Calculated properties

When Cu8Ag [I4/mmm, No. 139] is calculated with LDA, the computed bandgap is 0.00 eV.
We ran PBEsol on Cu4Mg2SiGeS6Se2 [Cm, No. 8] and found that its CBM effective mass is 0.20 mₑ.
We ran LDA on a sheet of AsTeCl and found that its mean in-plane stiffness (2D Young's modulus) is 44.95 N/m.
When CdSr3Sb2O9 [P-3m1, No. 164] is calculated with HSE06, the heat of formation is -2.08 eV per atom.
We ran r2SCAN on AlAgPdHf [F-43m, No. 216] and found that its density is 10.31 g cm⁻³, its avg. NN distance rNN is 2.800 angstrom, its cell parameter a is 6.466 angstrom and its average distance from the Ag site to its 8 nearest neighbors is 2.800 angstrom.
We ran HISS on Cu2CaO3 [Cmmm, No. 65] and found that its electronic density of states near the Fermi level (within about 0.2 eV) is 0.227 states/eV per atom.
We ran r2SCAN on W5Mo2 [R-3m, No. 166] (on the lattice of Ta2W5) and found that its computed bandgap is 0.00 eV.
We ran WC on Fe4MnV [F-43m, No. 216] (remark: doubtful) and found that its net spin moment is 1.71 μB/atom.
We ran HSE06 on Hg4GeSTe4 [I4mm] (on the lattice of Pb4GeSTe4) and found that its computed bandgap is 0.00 eV.
We ran r2SCAN on NiPdMn2Sb2 [R3m, No. 160] and found that its computed bandgap is 0.00 eV.
When ordered Si0.5Ge0.5O2 [I-4, No. 82] (+3.6% shear strain between [100] and [001]) is calculated with LMBJ, the CBM effective mass is 0.75 mₑ.
When C56H62Sn2 [P-1] is calculated with SCAN+rVV10, the CBM effective mass is 1.33 mₑ.
We ran r2SCAN on HfZnLaAs3 [P2_1/m, No. 11] (+2.4% uniaxial strain along [001], other dimensions held) and found that its computed bandgap is 0.00 eV.
When Ag2ZnSnS3Te [Cm] is calculated with HSE06, the computed bandgap is 0.96 eV.
When ordered InTe0.5Se0.5 [P-3m1, No. 164] is calculated with LDA, the heat of formation is -0.36 eV per atom.
When IrLi2AgH6 [P-3m1, No. 164] is calculated with HSE06, the computed direct gap Eg,dir is 3.829 eV.
We ran r2SCAN+rVV10 on 1T-niobium ditelluride and found that its computed bandgap is 0.00 eV. Experimentally, NbTe2 (phase not stated) has a band gap of 0 eV (metallic, no gap).
When ordered Ge1.5Si1.5C [Pmm2, No. 25] (-2.4% uniaxial strain along [001]) is calculated with PBEsol, the electronic density of states near the Fermi level (within about 0.2 eV) is 0.051 states/eV per atom, the E_strain is 4.128 meV/atom and the tension-positive uniaxial stress is -3.441 GPa.
When CaSn2S3 [P-3m1] (at 3 GPa) is calculated with r2SCAN, the strong-absorption edge at α = 10 × 10⁴ cm⁻¹ is 1.985 eV, the R(589 nm) is 38.68 %, the RI at 589 nm is 4.203, the extinction coefficient k at 589 nm is 0.587, the RI at 193 nm is 1.140 and the extinction coefficient k at 193 nm is 2.130.
We ran r2SCAN on PdSiTe [Pca21] (+3% biaxial strain in the (100) plane, other dimensions held) and found that its avg. NN distance rNN is 2.517 angstrom, its shortest Te–neighbor distance in the first coordination shell is 2.635 angstrom and its distance from tellurium to the furthest atom in its first coordination sphere is 2.945 angstrom.
We ran EAM (force field) on Co4Cu5 [I4/mmm] (remark: without LO-TO splitting) and found that its highest phonon wavenumber at q = 0 (without LO–TO splitting) is 256 1/cm.
When Al6CuRh5 [Cmmm, No. 65] is calculated with HSE06, the computed bandgap is 0.00 eV.
We ran PBEsol+DMFT on ZnRh2Nb [I4/mmm, No. 139] and found that its largest long-lived d-shell local moment in the paramagnetic state is 0.087 Bohr magnetons, its maximum instantaneous local moment of a d shell is 1.701 Bohr magnetons and its effective mass enhancement is 1.110.
We ran r2SCAN on Al3In4P4As3 [R3m, No. 160] (on the lattice of In4Al3P4Sb3) and found that its computed bandgap is 0.64 eV.
When Ir6CrHf [P4/mmm, No. 123] is calculated with LDA (remark: without LO-TO splitting), the highest phonon wavenumber at q = 0 (without LO–TO splitting) is 212 1/cm.
When In9Ir2La [P6/mmm, No. 191] is calculated with r2SCAN, the density is 8.990 g cm⁻³, the avg. NN distance rNN is 2.840 angstrom, the cell parameter a is 8.941 angstrom, the unit cell dimension c is 4.154 angstrom and the average distance from the La site to its 20 nearest neighbors is 4.012 angstrom.
We ran r2SCAN on β-CuCNS [R3m] (-3% biaxial strain in the (10-10) plane, other dimensions held) and found that its E_strain is 19.12 meV/atom and its avg. in-plane stress (+ = tension) is -6.106 GPa.
We ran HSE06 on Mn2Mg2S3Se [Cm, No. 8] (+2% uniaxial strain along [001]) and found that its mean atomic volume is 23.5 Å³/atom.
When B19 IrW is calculated with WC, the electronic density of states near the Fermi level (within about 0.2 eV) is 0.608 states/eV per atom and the average Fermi velocity is 5.912 10⁵ m/s.
We ran rVV10 on C6Cl2N2S4 [P2_1/c, No. 14] and found that its mean atomic volume is 16.5 Å³/atom. Measurements on it find a volume of 16.90 Å³/atom (293 K, diffraction).
When CuBa2Si2O7 [P-42_1m, No. 113] (at 6 GPa) is calculated with r2SCAN+rVV10, the computed bandgap is 1.30 eV.
When SrZnC2O6 [R-3] is calculated with MACE-MPA-0 (machine-learned potential), the VRH shear modulus G is 28.56 GPa, the aggregate Young's modulus Y (VRH) is 76.86 GPa, the C11 is 155.4 GPa, the C12 is 75.86 GPa, the C13 is 54.83 GPa and the C33 is 95.91 GPa.